{"compound": "ReZn", "space_group": "Pm-3m, #221", "method": "r2SCAN", "calculated Eg [eV]": 0.00}
{"compound": "LiGeTaO5", "space_group": "C2/c", "system": "+2.4% uniaxial strain along [010]", "method": "PBEsol", "total energy per atom referenced to zero strain [meV/atom]": 3.002, "σ_uniaxial (tensile > 0) [GPa]": 3.454}
{"compound": "SRO (SrRuO₃)", "space_group": "I4/mcm, #140", "system": "-1.6% biaxial strain in the (001) plane", "method": "PBEsol", "density of states within about 0.2 eV of the Fermi energy [states/eV per atom]": 0.541, "spin polarisation near the Fermi level [%]": -15.25, "largest on-site spin moment [Bohr magnetons]": 0.832, "total energy per atom referenced to zero strain [meV/atom]": 6.301, "average in-plane normal stress (+ tensile, − compressive) [GPa]": -4.992, "measured": "unstrained SrRuO3 (perovskite, Pnma): ordered moment 1.4 μB (for Ru, neutron diffraction)"}
{"compound": "B2 cobalt aluminide", "method": "SevenNet-0 (machine-learned potential)", "Hill shear modulus [GPa]": 74.88, "isotropic Young's modulus in the Voigt–Reuss–Hill (VRH) scheme [GPa]": 198.9, "second-order elastic constant C11 [GPa]": 251.2, "second-order elastic constant C12 [GPa]": 163.8, "second-order elastic constant C44 [GPa]": 107.4, "νH": 0.328, "measured": "Young's modulus 294 GPa (B2)"}
{"compound": "CdZn4SSe4", "space_group": "Imm2", "system": "+3.6% shear strain between [001] and [100]", "method": "PBE", "hole effective mass (harmonic mean over directions) [m₀]": 0.253}
{"compound": "Pb2ZrTiO6", "space_group": "Amm2", "system": "-2% uniaxial strain along [100]", "method": "PBEsol", "total energy per atom referenced to zero strain [meV/atom]": 2.572, "σ_uniaxial (tensile > 0) [GPa]": -2.944}
{"compound": "ditantalum nitride (Ta₂N)", "space_group": "P-3m1, #164", "method": "PBE", "a-axis lattice constant [Å]": 3.104, "c-axis length [Å]": 4.881, "density [g/cc]": 15.32, "mean nearest-neighbour (NN) spacing [Å]": 2.180, "measured": "a = 3.048, c = 4.918 Å (Mo2C type, pseudohexagonal); Ta2N (hexagonal): density 15.8 g/cm³"}
{"compound": "In₆Se₇", "space_group": "P2₁/m, #11", "system": "+2% uniaxial strain along [100]", "method": "HSE06", "remark": "doubtful: the step to a band edge, which was taken from another method's bands, may not hold here", "calculated smallest direct gap [eV]": 0.670, "measured": "unstrained In6Se7 (P21/m): smallest direct gap 0.77 eV (300 K, microthermoreflectance)"}